formula, space group, system, expt., functional, remark, result
Ga2TeSe, "P63mc, #186", "neutral V_Se defect, relative to the pure elements, supercell of 32 atoms", -, PBE+D3, doubtful: it includes the strain energy of another functional's geometry, formation energy 3.1 eV
Co4AlFe3, "Im-3m, #229", -, -, PET-OMat-S (machine-learned potential), -, formation energy -0.2 eV/atom
zinc-blende CdSe, "F-43m, #216", -, "band gap = 1.7 eV (sphalerite, 300 K, direct)", PBEsol, -, calculated widest gap near the Fermi level 0.471 eV; calculated gap between filled and empty levels 0.471 eV
GaAs, -, "(110) slab, thickness ≈ 10 Å, N substituted for the outermost As", -, PBEsol, -, calculated band gap 0.0 eV
Be3La2As3P, Amm2, -, -, PBE, -, mean distance from As to its 2 nearest neighbours 2.226 Å
In2TeSe, "R3m, #160", -, -, PBE+D4, doubtful: it includes the strain energy of another functional's geometry, formation energy -0.4 eV/atom
GeSb2STe3, "R3m, #160", -, -, rev-vdW-DF2, -, calculated gap between filled and empty levels 0.155 eV
Ti2CO, R-3m, "neutral Ti vacancy, 28-atom cell", -, PBE, -, density of states within about 0.4 eV of the Fermi level 0.335 states/eV per atom
SnPtS4, "C2/m, #12", -, -, r²SCAN+D3(BJ), -, volume 21 Å³/atom
AlB2P2As (11-20), "P3m1, #156", film thickness 6.7 Å, -, SevenNet-l3i5 (machine-learned potential), -, surface energy 1.0 J/m2
SnGeSb2Te5, "Cm, #8", "neutral V_Sb defect (site 1 of 2), relative to the pure elements, supercell of 36 atoms", -, r²SCAN+SOC, doubtful: it includes the strain energy of another functional's geometry, formation energy 0.8 eV
chalcopyrite CuAlS2 (110), -, film thickness 9.4 Å, -, r²SCAN+D3(BJ), -, electron affinity 4.0 eV
EuMnCoAs2 (100), "I-4m2, #119", film thickness 5.9 Å, -, PBEsol, -, magnetic moment 2.0 μB/atom
Ga4Se3S, P3m1, "Hg substituting for Ga (site 1 of 4), 1 in 16", -, PBE+D3(BJ), "doubtful: the moment doesn't fit the electron count, so bands are partly filled on this k-mesh", net spin moment of the cell 0.554 μB; largest spin moment on one atom 0.028 μB
L21 Co2FeSi, -, "Mn_Fe defect, on 1 of 8 sublattice sites", -, PBEsol, -, substitution energy -0.4 eV
Ge4Se3Te, "Cmc21, #36", -, -, rev-vdW-DF2, -, lattice constant a 7.967 Å; lattice constant b 8.869 Å; lattice constant c 11.27 Å; density 5.462 g/cm³; mean distance to the nearest neighbour 2.608 Å; mean spacing of the layers 5.637 Å
Heusler Ni2MnIn, -, -, volume = 13.96 Å³/atom (diffraction), PBE, -, volume 14 Å³/atom
sinoite (Si2N2O), -, "(110) surface plane, film thickness 14.1 Å", -, r2SCAN, -, ionization potential 6.9 eV
chalcopyrite MgSiAs2, -, "neutral Mg_Si defect, supercell of 32 atoms", -, LAK, doubtful, net spin moment of the cell 1.926 μB
InGaAl2, "Pm, #6", -, -, r2SCAN, doubtful: the cell and its end members may not have kept one structure, energy of mixing from GaAl and InAl in the Pm structure 31.76 meV/atom
WMo3Se4Te4, "P3m1, #156", "Sb_Te defect (site 2 of 4), on 1 of 12 sublattice sites", -, rVV10, -, lattice constant a 3.473 Å; lattice constant c 27.29 Å; mean distance from the doped site to its 3 nearest neighbours 2.812 Å; change in volume per atom -0.437 %
GaAl5As6, Cm, "Pb substituting for Al (site 4 of 5), 6.67% Pb", -, HSE06+D3(BJ), "doubtful: the step to a band edge, which was taken from another method's bands, may not hold here", calculated widest gap near the Fermi level 0.624 eV; calculated gap between filled and empty levels 0.075 eV
HfPtS4, "P2/m, #10", "freestanding sheet, 1L nanosheet", -, PBE+D3(BJ), doubtful: the cell's symmetry or starting geometry may have kept it from a lower structure, hole mass (harmonic mean over directions) 0.677 m_e
ZrTi3N4, "Cmmm, #65", "Bi_Zr defect, on 1 of 4 sublattice sites", -, PBE, -, density of states within about 0.4 eV of the Fermi level 0.441 states/eV per atom
SnO2 (0001), "P3221, #154", film thickness 10.4 Å, SnO2 (P42/mnm): electron affinity = 4.45 eV, HSE06, -, electron affinity 5.1 eV
Mn2Fe3, "Fmmm, #69", -, -, RPBE, -, density of states within about 0.2 eV of the Fermi level 1.189 states/eV per atom; spin polarisation near the Fermi level 54.57 %; largest spin moment on one atom 2.149 μB
TiMo3S4Se4, "Pmm2, #25", "neutral Mo_Se defect (next to 2 Mo and 1 Ti), supercell of 24 atoms", -, r²SCAN+rVV10, -, mean outward shift of the defect site's first shell of neighbours 0.015 Å; largest shift of a host atom 0.126 Å
Pd3BiSbSe2, "C2/m, #12", -, -, r2SCAN, -, calculated band gap 0.0 eV
Mg2Zn2Te3Se, "R3m, #160", -, -, PBEsol, -, elastic Debye temperature 205.4 K
HfSnSe3Te, "Cm, #8", "freestanding sheet, 1L nanosheet", -, LDA, -, calculated band gap 0.0 eV
Ti5CN4, "Immm, #71", -, -, SevenNet-0 (machine-learned potential), -, lowest optical phonon at the zone centre (negative if imaginary) 144.0 cm⁻¹
MgSn3O4, "Cm, #8", -, -, PBE+D3(BJ), -, lattice constant a 5.163 Å; lattice constant b 4.363 Å; lattice constant c 11.50 Å; density 5.782 g/cm³; mean distance to the nearest neighbour 2.099 Å; β of the conventional cell 99.79 °